Br3F in Cmc21, at 6 GPa by GLLB-SC => calculated band gap 2.2 eV
Ga3YB4O12 in R32, No. 155, at 16 GPa by r²SCAN => calculated band gap 5.9 eV
Ni2Mo3O8 in P63mc, -1% uniaxial strain along [0001] by r²SCAN (remark: doubtful: a label or description may not fit the structure that was computed) => calculated band gap 0.0 eV; vs lab value: unstrained Ni2Mo3O8 (polar hexagonal A2Mo3O8 (kamiokite type), P63mc): band gap = 1.7 eV (single crystal, optical transmittance)
SeO2 in Pmc21, +1.5% biaxial strain in the (100) plane, other dimensions held by r2SCAN+D4 => calculated band gap 4.2 eV
Zn4Ag4Cu in I4/mmm, No. 139 by HISS => calculated band gap 0.0 eV
RbMg4PAs2 in P4/mmm, on the lattice of CsMg4PAs2 by OFR2 => calculated band gap 1.4 eV
Ag2CdGeS2Se2 in Fmm2 by HSE06 => calculated band gap 1.2 eV
Au3Na2CsSb2 in R-3m, No. 166 by PBEsol+D3 => calculated band gap 0.0 eV